According to r2SCAN, harmonic, N10 Sc5 Zr4 (C2/m, no. 12) has a lowest optical phonon frequency ω_opt(Γ) in r2SCAN (< 0 if imaginary) of 94 cm-1, a r2SCAN wavenumber of the highest optical mode at Γ excluding the non-analytical term of 621 cm-1, a lowest wavenumber of the cell-doubling phonons calculated with r2SCAN (negative if imaginary) of 72 cm-1, a r2SCAN imaginary soft-mode frequency (most negative value, 0 if none) of 0 cm-1, a maximum phonon frequency (r2SCAN) of 678 cm-1 and an average phonon frequency ⟨ω⟩ calculated with r2SCAN of 369 cm-1. According to r2SCAN, harmonic, C3 Ta2 Zr1 (P3̄m1, no. 164) has a lowest optical phonon frequency ω_opt(Γ) in r2SCAN (< 0 if imaginary) of 96 cm-1, a r2SCAN wavenumber of the highest optical mode at Γ excluding the non-analytical term of 657 cm-1, a lowest wavenumber of the cell-doubling phonons calculated with r2SCAN (negative if imaginary) of 76 cm-1, a r2SCAN imaginary soft-mode frequency (most negative value, 0 if none) of 0 cm-1, a maximum phonon frequency (r2SCAN) of 694 cm-1 and an average phonon frequency ⟨ω⟩ calculated with r2SCAN of 374 cm-1. At the r2SCAN+rVV10, harmonic level, AgAl5O8 (F-43m) shows a lowest optical phonon frequency ω_opt(Γ) in r2SCAN (< 0 if imaginary) of 141 cm-1, a r2SCAN wavenumber of the highest optical mode at Γ excluding the non-analytical term of 895 cm-1, a lowest wavenumber of the cell-doubling phonons calculated with r2SCAN (negative if imaginary) of 29 cm-1, a r2SCAN imaginary soft-mode frequency (most negative value, 0 if none) of 0 cm-1, a maximum phonon frequency (r2SCAN) of 895 cm-1 and an average phonon frequency ⟨ω⟩ calculated with r2SCAN of 447 cm-1. According to r2SCAN+rVV10, harmonic, Ag2 Mg1 S4 Si1 (Pc, no. 7) has a lowest optical phonon frequency ω_opt(Γ) in r2SCAN (< 0 if imaginary) of 32 cm-1, a r2SCAN wavenumber of the highest optical mode at Γ excluding the non-analytical term of 525 cm-1, a lowest wavenumber of the cell-doubling phonons calculated with r2SCAN (negative if imaginary) of 29 cm-1, a r2SCAN imaginary soft-mode frequency (most negative value, 0 if none) of 0 cm-1, a maximum phonon frequency (r2SCAN) of 545 cm-1 and an average phonon frequency ⟨ω⟩ calculated with r2SCAN of 228 cm-1. At the r2SCAN, harmonic level, wolframite-type scandium orthoniobate (P2/c, no. 13) shows a lowest optical phonon frequency ω_opt(Γ) in r2SCAN (< 0 if imaginary) of 140 cm-1, a r2SCAN wavenumber of the highest optical mode at Γ excluding the non-analytical term of 821 cm-1, a lowest wavenumber of the cell-doubling phonons calculated with r2SCAN (negative if imaginary) of 60 cm-1, a r2SCAN imaginary soft-mode frequency (most negative value, 0 if none) of 0 cm-1, a maximum phonon frequency (r2SCAN) of 850 cm-1 and an average phonon frequency ⟨ω⟩ calculated with r2SCAN of 380 cm-1. At the r2SCAN, harmonic level, cubic perovskite SrTaO₃ (Pm3̄m, no. 221) shows a lowest optical phonon frequency ω_opt(Γ) in r2SCAN (< 0 if imaginary) of 95 cm-1, a r2SCAN wavenumber of the highest optical mode at Γ excluding the non-analytical term of 633 cm-1, a lowest wavenumber of the cell-doubling phonons calculated with r2SCAN (negative if imaginary) of -74 cm-1, a r2SCAN imaginary soft-mode frequency (most negative value, 0 if none) of -74 cm-1 and a maximum phonon frequency (r2SCAN) of 781 cm-1. According to r2SCAN, harmonic, Au1 Hf16 N16 Sc7 (Fmmm, no. 69) has a lowest optical phonon frequency ω_opt(Γ) in r2SCAN (< 0 if imaginary) of -82 cm-1, a r2SCAN wavenumber of the highest optical mode at Γ excluding the non-analytical term of 577 cm-1, a lowest wavenumber of the cell-doubling phonons calculated with r2SCAN (negative if imaginary) of -81 cm-1, a r2SCAN imaginary soft-mode frequency (most negative value, 0 if none) of -82 cm-1 and a maximum phonon frequency (r2SCAN) of 582 cm-1. In experiments on SrTiO3 (cubic perovskite, Pm-3m), the highest zone-centre phonon is 546 cm⁻¹ (earlier experimental reports). At the r2SCAN, harmonic level, antiferrodistortive strontium titanium oxide shows a lowest optical phonon frequency ω_opt(Γ) in r2SCAN (< 0 if imaginary) of -87 cm-1, a r2SCAN wavenumber of the highest optical mode at Γ excluding the non-analytical term of 835 cm-1, a lowest wavenumber of the cell-doubling phonons calculated with r2SCAN (negative if imaginary) of 66 cm-1, a r2SCAN imaginary soft-mode frequency (most negative value, 0 if none) of -87 cm-1 and a maximum phonon frequency (r2SCAN) of 835 cm-1. According to r2SCAN, harmonic, N3 V1 Zn2 (Cmc2₁, no. 36) has a lowest optical phonon frequency ω_opt(Γ) in r2SCAN (< 0 if imaginary) of 113 cm-1, a r2SCAN wavenumber of the highest optical mode at Γ excluding the non-analytical term of 835 cm-1, a lowest wavenumber of the cell-doubling phonons calculated with r2SCAN (negative if imaginary) of 87 cm-1, a r2SCAN imaginary soft-mode frequency (most negative value, 0 if none) of 0 cm-1, a maximum phonon frequency (r2SCAN) of 872 cm-1 and an average phonon frequency ⟨ω⟩ calculated with r2SCAN of 386 cm-1. At the r2SCAN, harmonic level, Ba1 Ca1 O4 (P1̄, no. 2) shows a lowest optical phonon frequency ω_opt(Γ) in r2SCAN (< 0 if imaginary) of 97 cm-1, a r2SCAN wavenumber of the highest optical mode at Γ excluding the non-analytical term of 929 cm-1, a lowest wavenumber of the cell-doubling phonons calculated with r2SCAN (negative if imaginary) of -113 cm-1, a r2SCAN imaginary soft-mode frequency (most negative value, 0 if none) of -113 cm-1 and a maximum phonon frequency (r2SCAN) of 930 cm-1. At the r2SCAN, harmonic level, As2 O8 Sr1 Zr1 (C2/m, no. 12) shows a lowest optical phonon frequency ω_opt(Γ) in r2SCAN (< 0 if imaginary) of -42 cm-1, a r2SCAN wavenumber of the highest optical mode at Γ excluding the non-analytical term of 947 cm-1, a lowest wavenumber of the cell-doubling phonons calculated with r2SCAN (negative if imaginary) of -55 cm-1, a r2SCAN imaginary soft-mode frequency (most negative value, 0 if none) of -55 cm-1 and a maximum phonon frequency (r2SCAN) of 964 cm-1. According to harmonic phonons (r2SCAN, with PBEsol+U's Born charges), F6 Hf1 V1 (Fm3̄m, no. 225) has a lowest optical phonon frequency ω_opt(Γ) in r2SCAN (< 0 if imaginary) of -11 cm-1, a r2SCAN wavenumber of the highest optical mode at Γ excluding the non-analytical term of 651 cm-1, a lowest wavenumber of the cell-doubling phonons calculated with r2SCAN (negative if imaginary) of -9 cm-1 and a maximum phonon frequency (r2SCAN) of 654 cm-1. According to r2SCAN, harmonic, dicalcium stannate (Pbam, no. 55) has a lowest optical phonon frequency ω_opt(Γ) in r2SCAN (< 0 if imaginary) of 107 cm-1, a r2SCAN wavenumber of the highest optical mode at Γ excluding the non-analytical term of 623 cm-1, a lowest wavenumber of the cell-doubling phonons calculated with r2SCAN (negative if imaginary) of 67 cm-1, a r2SCAN imaginary soft-mode frequency (most negative value, 0 if none) of 0 cm-1, a maximum phonon frequency (r2SCAN) of 654 cm-1 and an average phonon frequency ⟨ω⟩ calculated with r2SCAN of 333 cm-1. At the r2SCAN, harmonic level, ε-dititanium nitride (P4₂/mnm, no. 136) shows a lowest optical phonon frequency ω_opt(Γ) in r2SCAN (< 0 if imaginary) of 78 cm-1, a r2SCAN wavenumber of the highest optical mode at Γ excluding the non-analytical term of 642 cm-1, a lowest wavenumber of the cell-doubling phonons calculated with r2SCAN (negative if imaginary) of 143 cm-1, a r2SCAN imaginary soft-mode frequency (most negative value, 0 if none) of 0 cm-1, a maximum phonon frequency (r2SCAN) of 642 cm-1 and an average phonon frequency ⟨ω⟩ calculated with r2SCAN of 360 cm-1. According to r2SCAN, harmonic, Al2 Ga1 In1 O6 (C2/c, no. 15) has a lowest optical phonon frequency ω_opt(Γ) in r2SCAN (< 0 if imaginary) of 55 cm-1, a r2SCAN wavenumber of the highest optical mode at Γ excluding the non-analytical term of 890 cm-1, a lowest wavenumber of the cell-doubling phonons calculated with r2SCAN (negative if imaginary) of 62 cm-1, a r2SCAN imaginary soft-mode frequency (most negative value, 0 if none) of 0 cm-1, a maximum phonon frequency (r2SCAN) of 915 cm-1 and an average phonon frequency ⟨ω⟩ calculated with r2SCAN of 426 cm-1. According to r2SCAN+rVV10, harmonic, In1 Na1 Te2 (I4/mcm, no. 140) has a lowest optical phonon frequency ω_opt(Γ) in r2SCAN (< 0 if imaginary) of 49 cm-1, a r2SCAN wavenumber of the highest optical mode at Γ excluding the non-analytical term of 194 cm-1, a lowest wavenumber of the cell-doubling phonons calculated with r2SCAN (negative if imaginary) of 26 cm-1, a r2SCAN imaginary soft-mode frequency (most negative value, 0 if none) of 0 cm-1, a maximum phonon frequency (r2SCAN) of 199 cm-1 and an average phonon frequency ⟨ω⟩ calculated with r2SCAN of 96 cm-1. According to r2SCAN+rVV10, harmonic, KInTe2 (I4/mcm) has a lowest optical phonon frequency ω_opt(Γ) in r2SCAN (< 0 if imaginary) of 52 cm-1, a r2SCAN wavenumber of the highest optical mode at Γ excluding the non-analytical term of 190 cm-1, a lowest wavenumber of the cell-doubling phonons calculated with r2SCAN (negative if imaginary) of 31 cm-1, a r2SCAN imaginary soft-mode frequency (most negative value, 0 if none) of 0 cm-1, a maximum phonon frequency (r2SCAN) of 192 cm-1 and an average phonon frequency ⟨ω⟩ calculated with r2SCAN of 100 cm-1. At the r2SCAN, harmonic level, LiNbO3-type magnesium metastannate shows a lowest optical phonon frequency ω_opt(Γ) in r2SCAN (< 0 if imaginary) of 195 cm-1, a r2SCAN wavenumber of the highest optical mode at Γ excluding the non-analytical term of 699 cm-1, a lowest wavenumber of the cell-doubling phonons calculated with r2SCAN (negative if imaginary) of 119 cm-1, a r2SCAN imaginary soft-mode frequency (most negative value, 0 if none) of 0 cm-1, a maximum phonon frequency (r2SCAN) of 728 cm-1 and an average phonon frequency ⟨ω⟩ calculated with r2SCAN of 386 cm-1. At the harmonic phonons (r2SCAN+rVV10, with PBEsol+U's Born charges) level, Al1 Cl6 Mn1 (P1, no. 1) shows a lowest optical phonon frequency ω_opt(Γ) in r2SCAN (< 0 if imaginary) of 98 cm-1, a r2SCAN wavenumber of the highest optical mode at Γ excluding the non-analytical term of 414 cm-1, a lowest wavenumber of the cell-doubling phonons calculated with r2SCAN (negative if imaginary) of 25 cm-1, a r2SCAN imaginary soft-mode frequency (most negative value, 0 if none) of 0 cm-1, a maximum phonon frequency (r2SCAN) of 436 cm-1 and an average phonon frequency ⟨ω⟩ calculated with r2SCAN of 209 cm-1. According to r2SCAN, harmonic, O4 Pb1 Zr1 (I4₁/a, no. 88) has a lowest optical phonon frequency ω_opt(Γ) in r2SCAN (< 0 if imaginary) of 14 cm-1, a r2SCAN wavenumber of the highest optical mode at Γ excluding the non-analytical term of 659 cm-1, a lowest wavenumber of the cell-doubling phonons calculated with r2SCAN (negative if imaginary) of -47 cm-1, a r2SCAN imaginary soft-mode frequency (most negative value, 0 if none) of -47 cm-1 and a maximum phonon frequency (r2SCAN) of 682 cm-1. According to r2SCAN, harmonic, Fe7 Ni2 (P3̄m1, no. 164) has a lowest optical phonon frequency ω_opt(Γ) in r2SCAN (< 0 if imaginary) of 140 cm-1, a r2SCAN wavenumber of the highest optical mode at Γ excluding the non-analytical term of 290 cm-1, a lowest wavenumber of the cell-doubling phonons calculated with r2SCAN (negative if imaginary) of 70 cm-1, a r2SCAN imaginary soft-mode frequency (most negative value, 0 if none) of 0 cm-1, a maximum phonon frequency (r2SCAN) of 311 cm-1 and an average phonon frequency ⟨ω⟩ calculated with r2SCAN of 217 cm-1. At the r2SCAN, harmonic level, Pd1 Ta1 (P4/nmm, no. 129) shows a lowest optical phonon frequency ω_opt(Γ) in r2SCAN (< 0 if imaginary) of 135 cm-1, a r2SCAN wavenumber of the highest optical mode at Γ excluding the non-analytical term of 198 cm-1, a lowest wavenumber of the cell-doubling phonons calculated with r2SCAN (negative if imaginary) of 55 cm-1, a r2SCAN imaginary soft-mode frequency (most negative value, 0 if none) of 0 cm-1, a maximum phonon frequency (r2SCAN) of 211 cm-1 and an average phonon frequency ⟨ω⟩ calculated with r2SCAN of 138 cm-1. At the r2SCAN, harmonic level, Ta5Si3N (P63/mcm) shows a lowest optical phonon frequency ω_opt(Γ) in r2SCAN (< 0 if imaginary) of 87 cm-1, a r2SCAN wavenumber of the highest optical mode at Γ excluding the non-analytical term of 660 cm-1, a lowest wavenumber of the cell-doubling phonons calculated with r2SCAN (negative if imaginary) of 63 cm-1, a r2SCAN imaginary soft-mode frequency (most negative value, 0 if none) of 0 cm-1, a maximum phonon frequency (r2SCAN) of 660 cm-1 and an average phonon frequency ⟨ω⟩ calculated with r2SCAN of 252 cm-1. At the r2SCAN, harmonic level, ZrPt4Ga6 (P-6m2) shows a lowest optical phonon frequency ω_opt(Γ) in r2SCAN (< 0 if imaginary) of 44 cm-1, a r2SCAN wavenumber of the highest optical mode at Γ excluding the non-analytical term of 228 cm-1, a lowest wavenumber of the cell-doubling phonons calculated with r2SCAN (negative if imaginary) of 25 cm-1, a r2SCAN imaginary soft-mode frequency (most negative value, 0 if none) of 0 cm-1, a maximum phonon frequency (r2SCAN) of 246 cm-1 and an average phonon frequency ⟨ω⟩ calculated with r2SCAN of 133 cm-1. According to r2SCAN, harmonic, inverse perovskite La₃SnN has a lowest optical phonon frequency ω_opt(Γ) in r2SCAN (< 0 if imaginary) of 91 cm-1, a r2SCAN wavenumber of the highest optical mode at Γ excluding the non-analytical term of 305 cm-1, a lowest wavenumber of the cell-doubling phonons calculated with r2SCAN (negative if imaginary) of 32 cm-1, a r2SCAN imaginary soft-mode frequency (most negative value, 0 if none) of 0 cm-1, a maximum phonon frequency (r2SCAN) of 337 cm-1 and an average phonon frequency ⟨ω⟩ calculated with r2SCAN of 132 cm-1. At the r2SCAN, harmonic level, Mg2 S1 Se1 (P4̄m2, no. 115) shows a lowest optical phonon frequency ω_opt(Γ) in r2SCAN (< 0 if imaginary) of 108 cm-1, a r2SCAN wavenumber of the highest optical mode at Γ excluding the non-analytical term of 332 cm-1, a lowest wavenumber of the cell-doubling phonons calculated with r2SCAN (negative if imaginary) of 61 cm-1, a r2SCAN imaginary soft-mode frequency (most negative value, 0 if none) of 0 cm-1, a maximum phonon frequency (r2SCAN) of 395 cm-1 and an average phonon frequency ⟨ω⟩ calculated with r2SCAN of 219 cm-1. According to r2SCAN, harmonic, Zr2Sb (I4/mmm) has a lowest optical phonon frequency ω_opt(Γ) in r2SCAN (< 0 if imaginary) of 77 cm-1, a r2SCAN wavenumber of the highest optical mode at Γ excluding the non-analytical term of 263 cm-1, a lowest wavenumber of the cell-doubling phonons calculated with r2SCAN (negative if imaginary) of 23 cm-1, a r2SCAN imaginary soft-mode frequency (most negative value, 0 if none) of 0 cm-1, a maximum phonon frequency (r2SCAN) of 263 cm-1 and an average phonon frequency ⟨ω⟩ calculated with r2SCAN of 149 cm-1. According to r2SCAN+rVV10, harmonic, Cu17Sn2 (R-3m) has a lowest optical phonon frequency ω_opt(Γ) in r2SCAN (< 0 if imaginary) of 20 cm-1, a r2SCAN wavenumber of the highest optical mode at Γ excluding the non-analytical term of 331 cm-1, a lowest wavenumber of the cell-doubling phonons calculated with r2SCAN (negative if imaginary) of -16 cm-1, a r2SCAN imaginary soft-mode frequency (most negative value, 0 if none) of -16 cm-1 and a maximum phonon frequency (r2SCAN) of 341 cm-1. According to r2SCAN, harmonic, Cu3Au-type ScPt₃ has a lowest optical phonon frequency ω_opt(Γ) in r2SCAN (< 0 if imaginary) of 120 cm-1, a r2SCAN wavenumber of the highest optical mode at Γ excluding the non-analytical term of 227 cm-1, a lowest wavenumber of the cell-doubling phonons calculated with r2SCAN (negative if imaginary) of 87 cm-1, a r2SCAN imaginary soft-mode frequency (most negative value, 0 if none) of 0 cm-1, a maximum phonon frequency (r2SCAN) of 267 cm-1 and an average phonon frequency ⟨ω⟩ calculated with r2SCAN of 147 cm-1. According to r2SCAN, harmonic, P1 Ru1 Sc1 (P6̄2m, no. 189) has a lowest optical phonon frequency ω_opt(Γ) in r2SCAN (< 0 if imaginary) of 124 cm-1, a r2SCAN wavenumber of the highest optical mode at Γ excluding the non-analytical term of 376 cm-1, a lowest wavenumber of the cell-doubling phonons calculated with r2SCAN (negative if imaginary) of 7 cm-1, a r2SCAN imaginary soft-mode frequency (most negative value, 0 if none) of 0 cm-1, a maximum phonon frequency (r2SCAN) of 416 cm-1 and an average phonon frequency ⟨ω⟩ calculated with r2SCAN of 237 cm-1. According to r2SCAN, harmonic, Y2Ga3Si (Pmm2) has a lowest optical phonon frequency ω_opt(Γ) in r2SCAN (< 0 if imaginary) of 34 cm-1, a r2SCAN wavenumber of the highest optical mode at Γ excluding the non-analytical term of 382 cm-1, a lowest wavenumber of the cell-doubling phonons calculated with r2SCAN (negative if imaginary) of 37 cm-1, a r2SCAN imaginary soft-mode frequency (most negative value, 0 if none) of 0 cm-1, a maximum phonon frequency (r2SCAN) of 382 cm-1 and an average phonon frequency ⟨ω⟩ calculated with r2SCAN of 174 cm-1. According to r2SCAN+rVV10, harmonic, B1 S5 Ta4 (C2/m, no. 12) has a lowest optical phonon frequency ω_opt(Γ) in r2SCAN (< 0 if imaginary) of 82 cm-1, a r2SCAN wavenumber of the highest optical mode at Γ excluding the non-analytical term of 802 cm-1, a lowest wavenumber of the cell-doubling phonons calculated with r2SCAN (negative if imaginary) of 40 cm-1, a r2SCAN imaginary soft-mode frequency (most negative value, 0 if none) of 0 cm-1, a maximum phonon frequency (r2SCAN) of 803 cm-1 and an average phonon frequency ⟨ω⟩ calculated with r2SCAN of 267 cm-1.